Computed values

compound	space group	experiment	theory	remark	average volume per atom [Å³/atom]
Ca6Si2NF	Fm-3m	-	r2SCAN	-	21.6
tetragonal La1 O1 Sc1 Te2	P4/nmm	-	revTPSS	-	25.9
matlockite-type BaFI	-	volume = 28.74 Å³/atom (diffraction)	PET-OMat-S (machine-learned potential)	-	30.6
KSbN2	Fd-3m	-	PBEsol	doubtful: two programs disagree under PBEsol	21.9
trigonal Cd2 Se1 Te1	P3m1	-	HSE06	-	32.1
monoclinic zinc tungsten oxide	P2/c	volume = 11.03 Å³/atom (diffraction)	PET-MAD-S 1.6+D3(BJ) (machine-learned potential)	-	10.8
orthorhombic Ba3 S1 Se2	Immm	-	HSE06	-	35.2
monoclinic Ga1 O8 Sc1 Ta2	Cm	-	MACE-MPA-0 (machine-learned potential)	-	13.5